DFT results

Task: estimate the PET-OMat-S (machine-learned potential) result for Ag2YBiTe4 (space group P2/m).
Answer: average volume per atom 29.7 Å³ per atom

Task: estimate the Stillinger-Weber (force field) result for orthorhombic Zn$_{2}$Cd$_{3}$Se$_{2}$Te$_{3}$ (space group Imm2) (biaxially strained by -1% in the (010) plane).
Answer: average volume per atom 28.8 Å³ per atom

Q: What does HSE give for NbRu3Al2 (space group Cmmm)?
A: The average volume per atom is 14.0 Å³ per atom.

Experimentally, Sn (I41/amd) has a volume of 27.06 Å³/atom (298 K, diffraction).
Q: What does HSE give for beta-Sn (space group I41/amd)?
A: The average volume per atom is 27.3 Å³ per atom.

In the lab, InAgSe2 (I-42d) shows a volume of 27.00 Å³/atom (diffraction).
Q: What does r²SCAN give for monoclinic InAgSe$_{2}$ (space group C2/m)?
A: The average volume per atom is 27.7 Å³ per atom.

Q: What does PET-MAD-S 1.6 (machine-learned potential) give for orthorhombic Pd$_{4}$V$_{5}$Ta (space group Cmmm)?
A: The average volume per atom is 14.5 Å³ per atom.

Q: What does r²SCAN give for tetragonal Al$_{2}$B$_{3}$N$_{5}$ (space group I-4m2)?
A: The average volume per atom is 7.6 Å³ per atom.

Task: estimate the HSE12 result for monoclinic CdBr$_{3}$ (space group C2).
Answer: average volume per atom 41.7 Å³ per atom

Task: estimate the r²SCAN result for monoclinic Zr$_{4}$CO (space group P2/m).
Answer: average volume per atom 16.7 Å³ per atom

Task: estimate the r²SCAN result for tetragonal ZnAuY$_{4}$ (space group P4/mmm).
Answer: average volume per atom 26.9 Å³ per atom

Task: estimate the r2SCAN+D3(BJ)-ATM result for triclinic Zn$_{2}$Ge$_{2}$P$_{2}$SbAs (space group P1) (biaxially strained by +1.6% in the (001) plane).
Answer: average volume per atom 22.6 Å³ per atom

Task: estimate the PET-OMat-S (machine-learned potential) result for tetragonal NiPtIr$_{2}$ (space group I-4m2) (biaxially strained by +1.5% in the (001) plane).
Answer: average volume per atom 14.1 Å³ per atom